DFT results

[GGA-PBEsol] CaPt3Si2 (space group P6/mmm): ΔEf = -0.89 eV per atom
[r²SCAN+D3(BJ)] SnPt2O6 (space group C2/m): mean atomic volume = 12.1 Å³ per atom
[HSE06] K2AuLiTe2 (space group C2/m): calculated direct gap Eg,dir = 2.481 eV, median optical transition energy = 5.202 eV
[r²SCAN] Sn9Si7 (space group P3m1), +1.5% biaxial strain in the (0001) plane: density of states within about 0.4 eV of the Fermi energy = 0.129 states/eV per atom, strain energy = 4.568 meV per atom, mean in-plane stress σ∥ (positive = tensile) = 1.689 GPa
[Stillinger-Weber (force field)] Zn3CdHgSeTe4 (space group Pm), -3% uniaxial strain along [010]: mean atomic volume = 28.8 Å³ per atom
[SCC-DFTB+LJ (tight binding)] C4H10O (space group P1): average electron effective mass = 1.04 m_e
[HSE06] HgZn3S3Te (space group P3m1): calculated electronic band gap = 0.75 eV
[r²SCAN] Ti3Ir (space group Fm-3m) (remark: not the ground state): mass per unit volume = 8.888 g/cm³, avg. NN distance rNN = 2.731 angstrom, a = 6.308 angstrom, shortest interatomic distance involving Ir = 2.731 angstrom
[GGA-PBEsol] W2Ir3Co3 (space group P-6m2), -1.5% biaxial strain in the (11-20) plane: a = 5.308 angstrom, unit cell dimension c = 4.122 angstrom, mass per unit volume = 18.27 g/cm³, avg. NN distance rNN = 2.566 angstrom, minimum first-shell coordination distance d_min of Ir = 2.565 angstrom, maximum distance from Ir to its first-shell neighbors = 2.793 angstrom
[MS1] KBiSe2 (space group P4/mbm): mean atomic volume = 30.7 Å³ per atom [measured: KBiSe2 (R-3m): volume = 30.22 Å³/atom (298 K, diffraction)]
[optB88-vdW] YNiCuZn (space group R3m), +2% uniaxial strain along [11-20]: density of states within about 0.2 eV of the Fermi energy = 0.569 states/eV per atom, avg. Fermi velocity vF = 5.075 10⁵ m/s
[mBEEF] Hf2ScN (space group P63/mmc): density of states within about 0.2 eV of the Fermi energy = 0.781 states/eV per atom
[HSE06] BaAuO2 (space group Cmmm) (remark: doubtful): calculated electronic band gap = 0.46 eV
[GGA-PBEsol] TaPt2Pd (space group Pmmn), -1.6% biaxial strain in the (001) plane: density of states within about 0.2 eV of the Fermi energy = 0.408 states/eV per atom, strain energy = 12.21 meV per atom, mean in-plane stress σ∥ (positive = tensile) = -8.183 GPa
[SCAN0] Ba3MoO6 (space group C2/m), +2.25% shear strain between [100] and [010]: calculated direct gap Eg,dir = 4.777 eV
[DD-RSH-CAM] SnClI (space group Pnma): calculated electronic band gap = 3.38 eV
[GW (G0W0 from HSE06)] SnS2O8 (space group C2/m), at 1 GPa: calculated direct gap Eg,dir = 6.503 eV
[r²SCAN+D3(BJ)] GeH3BCl5NSi (space group P21/m): mean atomic volume = 19.8 Å³ per atom
[GGA-PBEsol] Tl2TeO4 (space group I4/mmm) (remark: doubtful): calculated electronic band gap = 0.73 eV
[r²SCAN] La3Cu (space group Pnma), +0.75% biaxial strain in the (001) plane: mean atomic volume = 31.7 Å³ per atom
[GGA-PBEsol] Ti4ZnCd (space group Pmmn): mean atomic volume = 16.6 Å³ per atom
[PET-MAD-S 1.6 (machine-learned potential)] zinc telluride (space group P63/mmc), started as P63/mmc: mean atomic volume = 29.4 Å³ per atom [measured: ZnTe (F-43m): volume = 28.22 Å³/atom (diffraction)]
[HSE06+D3(BJ)] VPt3Se6Te2 (space group P3m1), -1% uniaxial strain along [11-20]: magnetization M = 0.14 μB per atom
[GGA-PBEsol] Rb2NaFeBr6 (space group Immm), spins parallel: magnetization M = 0.50 μB per atom